Within r²SCAN+rVV10, the (100) surface of TiPdSi2 (Pmn21) (3.9 Å film) is found to have a calculated bandgap energy of 0.00 eV.
the tetragonal KLaHf2O6(100) surface (I-42m, tetragonal) (5.7 Å thin film) was studied in r²SCAN+D3(BJ), where its calculated bandgap energy equals 4.18 eV.
Within PBE0@PBE, a sheet of Bi2Sb2SeTeS4 is found to have a calculated bandgap energy of 1.81 eV.
the monoclinic gallium sesquisulfide(010) surface (Cc, monoclinic) (13.1 Å thin film) was studied in GLLB-SC, where its calculated bandgap energy equals 3.31 eV. Measurements on bulk Ga2S3 (monoclinic, Cc) find a band gap of 3.05 eV (single crystal, 300 K, thermoreflectance).
Within r2SCAN meta-GGA, InAlN2 (Cm) is found to have a calculated bandgap energy of 1.52 eV. Measurements on Al0.5In0.5N (alloy, wurtzite, P63mc) find an optical gap of 2.56 eV (film, sputtered on sapphire, degenerate n-type 10^20-10^21 cm-3, Burstein-Moss shifted).
orthorhombic Mg2CdS3 (Cmc21, orthorhombic) was studied in DFT-LDA, where its calculated bandgap energy equals 2.42 eV.
the triclinic Fe2SbAsS2(010) surface (P-1, triclinic) (16.1 Å thin film) was studied in DFT (PBEsol) (remark: doubtful), where its calculated bandgap energy equals 0.00 eV.
cubic NiRu3Al4 (Im-3m, cubic) was studied in r2SCAN meta-GGA, where its calculated bandgap energy equals 0.00 eV.